formula, symmetry, case, functional, remark, result, lab value
TiTaSiGe, Pmmn, "(100) surface, 3.6 Å film", DFT-r2SCAN, doubtful: it includes the strain energy of another functional's geometry, surface energy 1.8 J/m², -
PdCoSi₂, P2₁, -, MACE-MPA-0 (machine-learned potential), -, volume 12 Å³ per atom, -
ZnAuTi₂Hf₂, Cm, -, optB88-vdW, doubtful: it includes the strain energy of another functional's geometry, energy of formation -0.3 eV per atom, -
(10-10)-oriented HfN surface, P6₃/mmc, 8.2-Å-thick slab, DFT-PBE, -, density of states within about 0.2 eV of the Fermi level 0.353 states/eV per atom, -
2H-SnS2, P-3m1, "sheet, 3 layers", revTPSS, -, electron affinity 5.2 eV, "SnS2 (P-3m1): electron affinity 4.16 eV (single crystal, 300 K, slight surface contamination, possible band bending, XPS and IPES)"
TiHfTe₄, -, "neutral hafnium vacancy in a sheet, 36 atoms per supercell", DFT-PBEsol, -, height between the outermost atoms 3.604 Å; mean outward shift of the defect site's first shell of neighbours -0.119 Å; largest shift of a host atom 0.234 Å, -
Zn₆Cd₂SeS₅Te₂, Cmm2, -, PBE+D3(BJ), -, volume 24 Å³ per atom, -
Ti₃Sr₂BaO₉, P4/mmm, "neutral oxygen interstitial, 30 atoms per supercell", DFT-HSE06, -, calculated widest gap near the Fermi level 3.151 eV; calculated gap between filled and empty levels 3.151 eV, -
MoB2, P63/mmc, -, DFT-PBEsol, -, density of states within about 0.4 eV of the Fermi level 0.291 states/eV per atom, -
Pb₈SeS₃Te₄, I4/mmm, -, DFT-PBEsol, -, volume 30 Å³ per atom, -
Mo₄SeS₃Te₄, -, two-dimensional structure, PBE0@PBE, -, calculated band gap 2.4 eV, -
Pd₂LaGe₂, I4/mmm, "neutral interstitial oxygen, 25 atoms per supercell", DFT (LDA), -, density of states within about 0.4 eV of the Fermi level 0.520 states/eV per atom, -
InGaAl6P6As2, Cm, -, DFT-PBE, -, hole mass (harmonic mean over directions) 0.278 m_e, -
ZnAl2Se4, Ama2, -, revPBE+D3(BJ), -, calculated widest gap near the Fermi level 1.881 eV; calculated gap between filled and empty levels 1.881 eV, "ZnAl2Se4 (I-4): band gap 3.52 eV (13 K, optical energy gap)"
B20 RhGe, P213, -, DFT-PBE, doubtful: it includes the strain energy of another functional's geometry, energy of formation -0.5 eV per atom, RhGe (Pnma): formation enthalpy -113.8 kJ/mol (direct synthesis calorimetry)
(100)-oriented Rh₄Ru₃ surface, C2/m, 13.4-Å-thick slab, DFT (LDA), -, work function 4.8 eV, -
rutile GeO2, P42/mnm, "(001) surface, 4.3 Å film", DFT-PBEsol, -, surface energy 2.5 J/m², -
(010)-oriented Al₃YN₄ surface, Cm, 4.9-Å-thick slab, HSE06@PBE, -, ionization potential 5.2 eV, -
CuCl, P4₂/ncm, "two-dimensional structure, number of layers: 4", optB88-vdW, -, electron affinity 3.8 eV, -
MoTaS₂Se₂, P3m1, "neutral antisite selenium on the sulfur sublattice (next to 3 Mo), 24 atoms per supercell, pure elements as reference", PET-OMat-S (machine-learned potential), doubtful: it includes the strain energy of another functional's geometry, defect formation energy 0.3 eV, -
Ga₃Ti, Pm-3m, "neutral antisite titanium on the gallium sublattice, gallium-rich, 32 atoms/cell", SevenNet-0 (machine-learned potential), -, defect formation energy 1.3 eV, -
(100)-oriented Pb₄HgPt surface, I422, 11.3-Å-thick slab, DFT-PBE, -, calculated band gap 0.0 eV, -
MoHfN₂, P-6m2, "substitutional vanadium on the molybdenum site, 25% V doping", DFT-PBEsol, -, lattice constant a 2.960 Å; lattice constant c 5.473 Å; mean distance from the doped site to its 6 nearest neighbours 2.121 Å; change in volume per atom -1.554 %, -
Co₄Fe₄V₃MnSi₄, P-43m, -, PET-OMat-S (machine-learned potential), -, bulk modulus 225 GPa, -